First-principles data

| formula | symmetry | system | functional | remark | computed smallest direct gap [eV] | measured |
|---|---|---|---|---|---|---|
| rhombohedral LaY4N5 | R-3m, rhombohedral | - | hybrid DFT (HSE06) | - | 1.304 | - |
| trigonal Ba2CaTi3O9 | P-3m1, trigonal | - | hybrid DFT (HSE06) | - | 3.451 | - |
| monoclinic ordered In0.5Al0.5Se | Cm, monoclinic | under uniaxial strain of +2% in the [100] direction, other dimensions fixed | PBE0@PBE | - | 2.351 | - |
| trigonal ordered In0.5Ga0.5S0.75Se0.25 | P3m1, trigonal | (0001) biaxial strain, ε = +1.5% | PBE+D3(BJ) | - | 0.584 | - |
| trigonal Sn2GeTe3 | P-3m1, trigonal | - | hybrid DFT (HSE06) | - | 0.378 | - |
| monoclinic Sn3CdO4 | Cm, monoclinic | keeping the Sn3GeO4 lattice | PBE0 | - | 2.680 | - |
| rhombohedral InF3 (indium fluoride) | R-3c, rhombohedral | - | GW (G₀W₀@PBE) | - | 7.470 | band gap 8.2 eV |
| tetragonal BTO | P4mm, tetragonal | (100) biaxial strain, ε = +0.75% | HSEsol | - | 3.622 | unstrained BaTiO3 (tetragonal, P4mm): smallest direct gap 3.05 eV (single crystal, 298 K, from k^2 extrapolation, optical absorption edge) |
| rutile titanium dioxide | P42/mnm, tetragonal | under an applied pressure of 5 GPa | HSEsol | - | 3.244 | TiO2 (rutile, P42/mnm) at ambient pressure: smallest direct gap 3.2 eV |
| trigonal Cd3Mg3S5Se | P3m1, trigonal | - | DFT (r2SCAN) | - | 2.081 | - |
| orthorhombic BiSbS2I2 | Pmn21, orthorhombic | under uniaxial strain of +0.5% in the [100] direction | GW (G₀W₀@PBE) | - | 2.276 | - |
| monoclinic InGaAlP3 | Cm, monoclinic | - | DFT (PBE) | - | 1.058 | - |
| tetragonal ordered W0.5Mo0.5O3 | P4mm, tetragonal | under an applied pressure of 6 GPa | PBE0@PBE | - | 2.443 | - |
| LaLuAl2O6 | I-42m | +3% biaxial strain in the (001) plane, other dimensions held | PBEsol0 | - | 6.139 | - |
| galena (lead(II) sulfide) | Fm-3m, cubic | under uniaxial strain of +2.4% in the [001] direction | GW (G₀W₀@PBEsol) | - | 0.802 | unstrained PbS (rocksalt, Fm-3m): smallest direct gap 0.41 eV (300 K, direct) |
| tetragonal yttrium oxychloride | - | (110) biaxial strain, ε = +4.5% | HSE06@PBE | - | 6.320 | - |
| CaBe2N2 | P-3m1 | - | GW (G₀W₀@LDA) | - | 4.720 | - |
| monoclinic ordered Sn0.25Ge0.75Te | Cm, monoclinic | (001) biaxial strain, ε_∥ = -1.5%, ε_⊥ = 0 | DFT (PBEsol) | doubtful: the gap is so narrow that the bands may be crossed or inverted | 0.188 | - |
| cubic perovskite PTO | - | relaxed from Pm-3m | rVV10 | - | 1.611 | - |
| monoclinic LaLuTa2O8 | C2, monoclinic | - | HSE06@PBE | - | 6.056 | - |
| hexagonal SiO2 (silica) | P6422, hexagonal | (11-20) biaxial strain, ε = -1.2% | PBE0@PBE | - | 8.477 | unstrained SiO2 (P42/mnm): optical gap 8.75 eV (single crystal, 290 K, optical absorption threshold) |
| rhombohedral LiBiO3 (lithium bismuthate) | R-3c, rhombohedral | (0001) biaxial strain, ε_∥ = +2%, ε_⊥ = 0 | PBEsol+D3 | - | 0.335 | unstrained LiBiO3 (Pccn): optical gap 1.7 eV (diffuse reflectance) |
| monoclinic ordered GeS0.25Se0.75 | Pm, monoclinic | (001) biaxial strain, ε = -1% | HSE06@PBE | - | 1.417 | - |
| Be2TiGeO6 | R3 | - | mBJ | - | 4.214 | - |